Calculated properties

- rhombohedral Sr2N(11-20) surface [R-3m, no. 166], slab thickness = 3.8 Å: LDA (remark: doubtful: the average over energy may be far from the value at the Fermi level itself, and can even change the other way) DOS within ~0.2 eV of EF 0.389 states/eV per atom
- Ru3IrO8 [Pmmm], N substituting for O (site 2 of 4), 12.5% N: PBE lattice parameter a 3.123 angstrom, cell length b 6.416 angstrom, cell parameter along the c axis 6.415 angstrom, ⟨d⟩ from the doped site to its 3 NNs 1.934 angstrom, per-atom volume change ΔV/V0 -0.015 %
- c-Si, Cu_i^{0}, 32-atom supercell, referenced to the pure elements: PBE formation energy E_f 1.53 eV
- rock-salt AlN: PBE calculated energy band gap 4.48 eV [experimental value: AlN (wurtzite, P63mc): band gap = 6.2 eV (298 K)]
- HfTi3AuZn [Cm]: PET-OMat-S (machine-learned potential) formation energy from the elements -0.27 eV per atom
- tetragonal SiGe5 [I-4m2, no. 119], V_Si^{0}, 30-atom simulation cell, Ge-rich chemical potentials: PBEsol formation energy E_f 2.52 eV
- In3PAs2 [P3m1], (11-20) surface, 6.5 Å film: PBE EA 4.42 eV
- orthorhombic ordered CuHg0.5Zn0.5(1 1 0) surface [Pmmm, no. 47], slab thickness = 4.3 Å: PBE workfunction 4.39 eV
- Si5Ge3Sn2 [R3m]: PBE VRH shear modulus G 39.37 GPa, isotropic Young's modulus in the Voigt–Reuss–Hill (VRH) scheme 97.33 GPa, c11 110.9 GPa, c12 36.85 GPa, c13 31.03 GPa
- orthorhombic PdPtGeSi(0 1 0) surface [Pmc2_1, no. 26], slab thickness = 12.2 Å: PBEsol workfunction 4.36 eV
- 2H-MoTe2, isolated sheet, 1 monolayer: HSE06@PBE calculated minimum direct band gap 1.671 eV [experimental value: bulk MoTe2 (P63/mmc): smallest direct gap = 1.03 eV (room-temperature photoluminescence)]
- orthorhombic ordered Si0.5Ge0.5O2 [Cmmm, no. 65], Si_Ge^{0}, in-plane biaxial strain of -2.25%, (001)-oriented ({001} in the tetragonal setting), supercell size 24 atoms, elemental reference states: PBEsol (remark: doubtful) formation energy E_f -3.21 eV
- BiNa, slab cut parallel to the (110) plane, thickness ≈ 12 Å, indexed as {100} in the underlying cubic cell, Li substituted for the outermost Na: PBEsol (remark: doubtful) DOS within ~0.2 eV of EF 0.581 states/eV per atom
- monoclinic TaP4 [C2/c, no. 15], V_P^{0} (next to 3 P and 1 Ta), 30-atom simulation cell, Ta-rich chemical potentials: PBEsol formation energy E_f 2.02 eV
- trigonal GaB2Al3N6 [P31m, no. 157], Hg_B, 25% Hg doping: PBEsol net spin magnetization integrated over the cell 0.991 μ_B, largest atomic spin magnetic moment 0.163 μ_B
- Al3P2As [P3m1], (11-20) surface, 9.8 Å film: PBEsol surface energy σ 0.91 J/m2
- tetragonal PtTiGe [I-4m2, no. 119], Ti_Ge^{0}, +0.8% biaxial epitaxial strain on (001) (ordered-phase indexing), 24-atom simulation cell: PBEsol mean radial shift ⟨Δr⟩ of the defect's first neighbours (negative if inward) -0.075 angstrom, maximum host-atom displacement 0.075 angstrom
- 4Hb-TaSe2 [P6_3/mmc, no. 194], isolated sheet, 4 layers thick: LDA DOS within ~0.2 eV of EF 0.650 states/eV per atom
- MoSSe, sheet: PBE calculated largest energy gap near the Fermi level 1.568 eV, calculated gap between the highest occupied and lowest unoccupied levels 1.568 eV
- orthorhombic Ni3Co3Fe2 [Pmmm, no. 47]: r2SCAN V/N 10.9 Å^3/atom
- tetragonal ordered Sn0.125Ge0.125Si0.75 [P-42m, no. 111], Si_Ge^{0}, 32-atom supercell, referenced to the pure elements: SCAN (remark: doubtful: it includes the strain energy of another functional's geometry) formation energy E_f 0.00 eV
- monoclinic TaAlO4(0 1 0) surface [C2/c, no. 15], slab thickness = 15.0 Å: PBEsol surface energy σ 1.85 J/m2
- rhombohedral ScBiSTe2 [R3m, no. 160], V_Bi^{0} (site 1 of 2), 30-atom supercell, referenced to the pure elements: LDA (remark: doubtful: it includes the strain energy of another functional's geometry) formation energy E_f 1.48 eV
- hexagonal Li3P [P63/mmc], Ge substituting for P, under +2% of biaxial strain in the (0001) plane, 12.5% Ge: PBEsol (remark: doubtful) net spin magnetization integrated over the cell 0.110 μ_B, largest atomic spin magnetic moment 0.021 μ_B